Formula; Symmetry; Case; Functional; Remark; Result; experimental value
orthorhombic C3VZr2; Immm; -; r²SCAN; doubtful: it includes the strain energy of another functional's geometry; formation enthalpy -0.76 eV atom⁻¹; -
monoclinic MoS2Te2W; Cm; freestanding sheet, layer count 2; r2SCAN+D3(BJ); doubtful; EA 3.28 eV; -
LiSbTe2; R-3m; (11-20) surface, 4.3 Å film; HSE06; -; calculated minimum vertical band gap 1.928 eV; -
rhombohedral AlInPSb; R3m; (11-20)-oriented surface, d_slab = 4.3 Å; PBEsol+D3(BJ); doubtful: it includes the strain energy of another functional's geometry; γ_surf 0.77 J/m2; -
rhombohedral GeS; R3m; neutral Cu interstitial defect (Cu_i), calculated in a cell of 32 atoms; GGA-PBEsol; -; calculated gap between the highest occupied and lowest unoccupied levels 0.000 eV; -
tetragonal BrClLi6O2; P4/mmm; Ni dopant on a Li site (Ni_Li) (site 2 of 3), 1/18 substitution; PBEsol+U; -; "total spin moment per cell 1 μ_B; largest atomic spin magnetic moment 0.904 μ_B"; -
monoclinic BiSc3SeTe5; Cm; freestanding sheet, layer count 2; PBE+D3(BJ); -; calculated minimum vertical band gap 0.253 eV; -
monoclinic BaS2; C2/c; neutral Ba vacancy (V_Ba), calculated in a cell of 24 atoms; GGA-PBE; -; "total spin moment per cell 1.946 μ_B; largest atomic spin magnetic moment 0.104 μ_B"; -
monoclinic Ba2LaNbO6; C2/m; -; SevenNet-l3i5+D3(BJ) (machine-learned potential); -; average volume per atom 16.4 Å³ per atom; volume 15.61 Å³/atom (300 K, diffraction)
tetragonal CHfNTi; P4mm; O dopant on a N site (O_N) (next to 1 Hf and 5 Ti), 1/8 substitution; r²SCAN; -; "cell parameter a 3.156 Å; c 8.864 Å; mean distance between the dopant and its 6 nearest neighbours 2.286 Å; change in average atomic volume 0.175 %"; -
triclinic AlAsIn5P5; P1; -; GGA-PBE; -; formation enthalpy -0.28 eV atom⁻¹; -
trigonal Ga6In2S3Se5; P3m1; Cd dopant on a Ga site (Cd_Ga) (site 2 of 6), 5.56% Cd-doped; PBE+D3(BJ); -; "cell parameter a 3.787 Å; c 31.51 Å; mean distance between the dopant and its 4 nearest neighbours 2.603 Å; change in average atomic volume 0.189 %"; -